First-principles data

When SnGeO4 (I-4m2) is calculated with HSE06@PBE, the calculated smallest direct gap is 3.701 eV.
We ran rSCAN on GaB₂N₃ (Imm2, No. 44) and found that its calculated smallest direct gap is 3.701 eV.
We ran HSE06@PBE on the (001) surface of rock-salt NaF (Fm-3m) (6.8 Å film) and found that its calculated smallest direct gap is 7.798 eV. As measured, bulk NaF (Fm-3m) has a band gap of 11.5 eV.
When the (010) surface plane of ordered GaAs₀.₂₅Sb₀.₇₅ (Cm, No. 8) (8.5-Å-thick slab) is calculated with r2SCAN, the calculated smallest direct gap is 1.246 eV. When bulk GaAs0.25Sb0.75 (alloy, F-43m) is measured, the band gap is 0.68 eV (polycrystal, 300 K, optical).
When GeSb₂Se₂Te₂ (R3m, No. 160) is calculated with rev-vdW-DF2, the calculated smallest direct gap is 0.534 eV.
We ran HSE06 on In₂GaAl₃P₃As₃ (Cm, No. 8) and found that its calculated smallest direct gap is 2.199 eV.
When GeSe2 (I-42d) is calculated with GLLB-SC, the calculated smallest direct gap is 2.829 eV. When GeSe2 (P21/c) is measured, the band gap is 2.5 eV (crystalline).
When Bi₃SbTe₆ (Cm, No. 8) is calculated with LDA (remark: doubtful: the gap is so narrow that the bands may be crossed or inverted), the calculated smallest direct gap is 0.077 eV.
We ran PBE0@PBE on a 2D form of Sb₂Se₂Te (R3m, No. 160) (3 layers thick) (remark: doubtful: the step to a band edge, which was taken from another method's bands, may not hold here) and found that its calculated smallest direct gap is 0.673 eV.
When Al₂InN₃ (P3̄m1, No. 164) is calculated with HSE06, the calculated smallest direct gap is 3.961 eV.
We ran HSE06@PBE on CsCNS (Pnma, No. 62) and found that its calculated smallest direct gap is 5.544 eV.
When the (112̄0) surface plane of AgInAsI (R3m, No. 160) (6.5-Å-thick slab) is calculated with LDA, the calculated smallest direct gap is 0.929 eV.
We ran PBE+D4 on 4H-SiC and found that its calculated smallest direct gap is 3.519 eV. When SiC (3C, F-43m) is measured, the smallest direct gap is 6.0 eV (298 K).
We ran HSEsol on a 2D form of SnSb₂Te₄ (R3̄m, No. 166) (2 layers thick) and found that its calculated smallest direct gap is 0.557 eV.
When rock-salt ZnO (Fm3̄m, No. 225) is calculated with HSEsol, the calculated smallest direct gap is 3.866 eV. Experiment gives ZnO (P63mc) a band gap of 3.2 eV (300 K).
We ran HSE06@PBE on the (010) surface plane of SiO₂ (Cc, No. 9) (13.1-Å-thick slab) and found that its calculated smallest direct gap is 3.568 eV. Measurements on bulk SiO2 (P42/mnm) find an optical gap of 8.75 eV (single crystal, 290 K, optical absorption threshold).